Computed values

Formula; Space group; Case; Functional; Result; measured
(111) A15 Ta3Au surface; Pm-3n, #223; -; r²SCAN; work function Φ 4.07 eV; -
CaNbO4; P-1; -; HSE06; "calculated smallest valence-to-conduction band separation at the same k-point 4.76 eV; calculated band-gap energy (incl. SOC) 4.70 eV"; -
(150) Ti2Zn2Al surface; Cmmm, #65; -; r²SCAN; work function Φ 4.45 eV; -
Ti2CdC; P63/mmc; (10-10) surface; r²SCAN; surface energy per unit area 1.85 J/m²; -
SrCa3O4; C2/m, #12; -; r²SCAN; heat of formation -3.13 eV per atom; -
SrAgAs; P6_3/mmc, #194; -; r²SCAN; "shear modulus of elasticity 35 GPa; Young's modulus 87 GPa"; -
V2SiO4; Pnma, #62; -; r²SCAN; heat of formation -2.57 eV per atom; -
Ta5Al3C; P6_3/mcm, #193; -; LDA; net magnetization 0.00 Bohr magnetons per atom; -
(100) CsSrAsTe3 surface; P2_1/c, #14; -; r2SCAN+rVV10; VBM depth below vacuum 3.72 eV; -
tetragonal SrBi2Ta2O9; -; -; r²SCAN; mean atomic volume 13.4 Å³/atom; volume 13.85 Å³/atom (diffraction)
Mg3Hg12RuSe16; Cm; -; r2SCAN+rVV10; "maximum on-site magnetic moment 1.36 μB; saturation magnetic polarisation Js 0.00 T; absolute DOS spin polarization at EF 0.00 %"; -
ReGaGe; I4mm, #107; -; r²SCAN; heat of formation -0.03 eV per atom; -
Bi2SiTe4; R-3m, #166; -; HSE06; calculated band-gap energy 0.83 eV; -
UCo2Si2; I4/mmm; -; r²SCAN; "shear modulus of elasticity 96 GPa; Young's modulus 239 GPa"; -
Tl2SrO4; Pnma, #62; -; r²SCAN; "D_calc 9.15 g/cm3; signed distance to the hull of all other phases (positive above) -32 meV atom⁻¹; cohesive energy 3.96 eV per atom"; -
Al2SeO6; P4_2/mnm, #136; -; r²SCAN; "shear modulus of elasticity 157 GPa; Young's modulus 384 GPa"; -
FeCo4; I4/m, #87; -; r²SCAN; bulk modulus B 202 GPa; -
Th3N4; R-3m, #166; -; r²SCAN; net magnetization 0.00 Bohr magnetons per atom; -
Ta3O6N; C2/m; -; r2SCAN+rVV10; "D_calc 7.87 g/cm3; signed distance to the hull of all other phases (positive above) 96 meV atom⁻¹; cohesive energy 7.42 eV per atom; D(EF) 0.07 per eV per atom"; -
TaNb4B6; Cmmm, #65; -; r²SCAN; mean atomic volume 10.8 Å³/atom; -
(113) ScPdPt6 surface; P4/mmm, #123; -; r²SCAN; surface energy per unit area 1.82 J/m²; -
Nb2MoSi; P42/nbc; no spin; r²SCAN; mean atomic volume 16.2 Å³/atom; -
Cs2NaGaP2; Ibam, #72; -; r2SCAN+rVV10; heat of formation -0.63 eV per atom; -
Cs2Cu3NiF10; P-1; -; r2SCAN+U; bulk modulus B 46 GPa; -
Co15Sn(CO3)16; R-3; -; r2SCAN+U; net magnetization 0.04 Bohr magnetons per atom; -
(331) Heusler Ni2HfAl surface; -; NM calculation; r²SCAN; surface energy per unit area 2.14 J/m²; -
Ti3W2O12; Pbcn; -; HSE06; "calculated smallest valence-to-conduction band separation at the same k-point 3.87 eV; calculated band-gap energy (incl. SOC) 3.75 eV; D_calc 4.18 g/cm3; signed distance to the hull of all other phases (positive above) 77 meV atom⁻¹"; -
LuCl3; P6_3/mmc, #194; -; G0W0 from r2SCAN; calculated direct–fundamental quasiparticle gap difference (G₀W₀, electron–hole interaction neglected) 0.00 eV; -
(110) SrCuSn2 surface; Cmcm, #63; -; r²SCAN; r²SCAN adsorption energy E_ads of molecularly adsorbed H2 -0.09 eV; -
(010) Ca2Ga2O5 surface; Ima2, #46; -; r²SCAN; surface energy per unit area 1.27 J/m²; -
Ba2GeTe2Se2; P2_1/m, #11; -; r2SCAN+rVV10; "shear modulus of elasticity 15 GPa; Young's modulus 38 GPa"; -
Ni7GeO16; P-3m1; -; r2SCAN+U+rVV10; net magnetization 0.00 Bohr magnetons per atom; -